Simulation summary

Q: What does PBEsol give for SiO₂ (No. 20) (shear strain of +2.4% between the [100] and [010] directions) (remark: without LO-TO splitting)?
A: The maximum zone-center phonon frequency (no LO-TO splitting) is 1232 cm-1.
Measurements on unstrained SiO2 (P42/mnm) find a highest zone-centre phonon of 966.2 cm⁻¹ (Raman).

Q: What does TM give for SrGa₂Al₄ (No. 65)?
A: The E_form is -0.21 eV/atom.

Task: estimate the SOGGA result for ordered Hf₀.₇₅Ti₀.₂₅C (No. 65).
Answer: electronic density of states near the Fermi level (within about 0.2 eV) 0.147 states/eV per atom

Q: What does LDA give for Li₂ZnCl₂Br₂ (No. 65)?
A: The mean electronic dielectric constant ε∞ is 3.616 and the mean long-wavelength refractive index is 1.902.